Computed values

According to DFT-r2SCAN, monoclinic CdSnSTe (#8) (pressurized to 3 GPa) has a V/N of 24.9 Å³ per atom.

At the PET-MAD-S 1.6 (machine-learned potential) level, Pt3Sn (Fm-3m) shows a V/N of 16.4 Å³ per atom. Experiment gives Pt3Sn (Pm-3m) a volume of 16.00 Å³/atom (diffraction).

According to PET-MAD-S 1.6 (machine-learned potential), monoclinic CdHg₄Se₂Te₃ (#12) has a V/N of 26.6 Å³ per atom.

At the DFT-PBEsol level, Mg2Cd2HgTe5 (Cm) shows a V/N of 34.0 Å³ per atom.

According to DFT-r2SCAN, rhombohedral V₉Nb₄ (#166) has a V/N of 15.0 Å³ per atom.

At the MACE-MPA-0 (machine-learned potential) level, rhombohedral Ga₃Al₅P₇As (#160) ((0001) in-plane biaxial strain of -0.75%) shows a V/N of 20.9 Å³ per atom.

At the DFT-r2SCAN level, tetragonal V₇Cu (#139) shows a V/N of 13.0 Å³ per atom.

At the DFT-r2SCAN level, monoclinic Pb₂BeSnTe₄ (#10) shows a V/N of 30.3 Å³ per atom.

According to MACE-MPA-0 (machine-learned potential), tetragonal PbHgSe₂ (#123) has a V/N of 27.9 Å³ per atom.

At the DFT-r2SCAN level, monoclinic Gd₆GeTe₃Se₂ (#12) (remark: not the ground state) shows a V/N of 27.8 Å³ per atom.

According to DFT (LDA), Pt7Cu (Fm-3m) has a V/N of 14.3 Å³ per atom. As measured, it has a volume of 14.77 Å³/atom (diffraction).

At the rigid-ion Morse (force field) level, tetragonal Ca₂SnGeO₆ (#87) shows a V/N of 11.5 Å³ per atom.

At the DFT-r2SCAN level, coesite (SiO2) (C2/c) (-1.6% biaxial strain in the (010) plane) shows a V/N of 11.2 Å³ per atom. Measurements on unstrained SiO2 (C2/c) find a volume of 11.38 Å³/atom (diffraction).

According to PET-MAD-S 1.6 (machine-learned potential), trigonal CdZn₅Se₂Te₄ (#156) has a V/N of 27.6 Å³ per atom.

According to DFT-r2SCAN, hexagonal Co₅Al (#189) (remark: doubtful) has a V/N of 11.1 Å³ per atom.

According to MACE-MPA-0+D3(BJ) (machine-learned potential), triclinic C₈H₂₀Cu₂I₂N₄S₄ (#2) (pressurized to 2 GPa) has a V/N of 11.3 Å³ per atom. Experiment gives C8H20Cu2I2N4S4 (P-1) at ambient pressure a volume of 12.75 Å³/atom (296 K, diffraction).